Simulation summary

TlSb3S5 (space group P21/c) was studied in r2SCAN+rVV10, where its ΔE$_f$ equals -0.4 eV/atom.
Within harmonic phonons (r2SCAN, with PBEsol+U's Born charges), NbCa$_2$O$_4$ (space group Pbam) is found to have a lowest Γ-point optical phonon frequency (r2SCAN, negative if imaginary) of 105 cm^-1, a largest vibrational wavenumber at the Brillouin-zone centre (r2SCAN, LO shift omitted) of 695 cm^-1, a lowest cell-doubling phonon frequency (r2SCAN, negative if imaginary) of -71 cm^-1, a r2SCAN most negative phonon frequency (0 if no imaginary modes) of -71 cm^-1 and a phonon cutoff frequency from r2SCAN of 699 cm^-1.
CaO2 (space group I4/mmm) was studied in DD-RSH-CAM, where its computed lowest direct band-to-band transition energy minus band gap in DD-RSH-CAM equals 0.00 eV.
Within DD-r2SCANH with spin-orbit coupling, zircon-type yttrium vanadate is found to have a computed electronic band gap of 5.6 eV. Experimentally, it has a band gap of 3.8 eV (zircon, single crystal, optical absorption and reflectance).
Within r2SCAN+rVV10, ZnMgS$_2$ (space group I$\bar{4}$2d) is found to have a G of 26 GPa and an elastic modulus (E) of 70 GPa.
ZrIr (space group Cmcm) was studied in r2SCAN, for the best-conducting or the mean polarisation (remark: above a zero of ε1 at 2.05 eV that is too damped to count), where its lowest plasmon energy for the most conductive or the average polarisation equals 13.60 eV.
Within HSE06, on the structure from r2SCAN+U+rVV10, of the electrons alone, at long wavelengths, MoMnTeO$_6$ (space group P2$_1$2$_1$2) is found to have a birefringence Δn of 0.235 and a refractive index of 2.081.
LiZn2F5 (space group Cmcm) was studied in strained cells' levels (r2SCAN, without spin-orbit coupling), where its conduction-band deformation potential equals 3.3 eV.